Task: estimate the r²SCAN result for Ba3(BO3)P in P63/mmc.
Answer: volume 22 Å³ per atom
Measurements on Ba3(BO3)P (P63/mmc) find a volume of 22.13 Å³/atom (diffraction).

Task: estimate the r²SCAN result for Nb2LaLi2O7 in No. 139.
Answer: volume 12 Å³ per atom

Task: estimate the r2SCAN+rVV10 result for Ti6AgCs5Se27 in No. 159.
Answer: volume 29 Å³ per atom
Experiment gives Ti6AgCs5Se27 (P31c) a volume of 28.50 Å³/atom (153 K, diffraction).

Q: What does r²SCAN give for Ca2Ti3O8 in C2/m?
A: The volume is 12 Å³ per atom.